First-principles data

Calculations on barium magnesium bismuth fluoride (BaMgBiF) (space group P4/nmm, no. 129) (under biaxial strain of +1% in the (001) plane) with r2SCAN+D3(BJ) (remark: without LO-TO splitting) yield a highest-frequency Γ mode without LO–TO splitting of 271 1/cm. Calculations on vanadium gallium carbide (V<sub>2</sub>GaC) (space group R-3m, no. 166) with r2SCAN yield a density of states N(E) averaged over approximately E<sub>F</sub> ± 0.2 eV of 0.607 states/eV per atom, an average v<sub>F</sub> of 3.267 10⁵ m/s, an intraband plasma frequency ω<sub>p</sub> (isotropic average) of 4.075 eV, an unscreened plasma energy in the basal plane of 4.035 eV, a Drude plasma frequency for light polarized along c of 4.154 eV and a (ρλ)_avg over directions of 11.99 10⁻¹⁶ Ω m². Calculations on hafnium zirconium tungsten carbide (HfZrWC<sub>2</sub>) (space group R3m, no. 160) with N12 yield a density of states N(E) averaged over approximately E<sub>F</sub> ± 0.2 eV of 0.320 states/eV per atom. Calculations on marcasite-type FeSe2 (space group Pnnm) with GLLB-SC yield a calculated E<sub>g</sub>^dir of 1.539 eV. Calculations on copper aluminum bromide (CuAlBr<sub>4</sub>) (space group I-4, no. 82) with LDA+U (remark: doubtful) yield a harmonic mean of the directional hole effective masses of 1.107 m0. Experiment gives Ag2GeS4Zn (phase not stated) a formation enthalpy of -449.2 kJ/mol, or -0.582 eV/atom (298 K). With HSE06, we obtain for kesterite Ag$_{2}$GeS$_{4}$Zn an enthalpy of formation of -0.50 eV/atom. With HSE06, we obtain for the Zr-Cu-Ga compound ZrCuGa<sub>5</sub> (space group P4/mmm, no. 123) (remark: doubtful: it includes the strain energy of another functional's geometry) an enthalpy of formation of -0.27 eV/atom. Calculations on cesium silver mercury selenide (CsAgHgSe<sub>2</sub>) (space group I-4m2, no. 119) with rev-vdW-DF2 yield a calculated band gap of 0.15 eV. Calculations on Cu2SiO4 (space group I-42d) (+0.8% biaxial strain in the (001) plane) with PBEsol yield a magnetization M of 0.15 μ_B/atom. With PBEsol, we obtain for Ba2Zn2AsSbF2 (space group P4mm) a V/N of 22.0 A^3/atom. When ZnSe (zincblende, F-43m) at ambient pressure is measured, the highest zone-centre phonon is 207 cm⁻¹ (Raman scattering). With LDA, we obtain for zinc blende ZnSe (space group F-43m, no. 216) (P = 2 GPa) (remark: without LO-TO splitting) a highest-frequency Γ mode without LO–TO splitting of 229 1/cm. With PBEsol on HSE06 bands + spin-orbit coupling, we obtain for Ga<sub>2</sub>BAs<sub>3</sub> (space group I-4m2, no. 119) (under biaxial strain of +1.5% in the (001) plane) an orientation-averaged electron mobility at room temperature of 322.9 cm²/(V s), a μ<sub>n</sub> (∥ strain plane, avg., 300 K) of 441.5 cm²/(V s), a cross-plane electron mobility (normal to the strained plane, 300 K) of 85.75 cm²/(V s), a directionally averaged hole mobility at room temperature of 804.6 cm²/(V s), a hole mobility at room temperature averaged over directions in the strained plane of 878.0 cm²/(V s) and a hole mobility μ<sub>h</sub> normal to the plane of strain at room temperature of 658.0 cm²/(V s).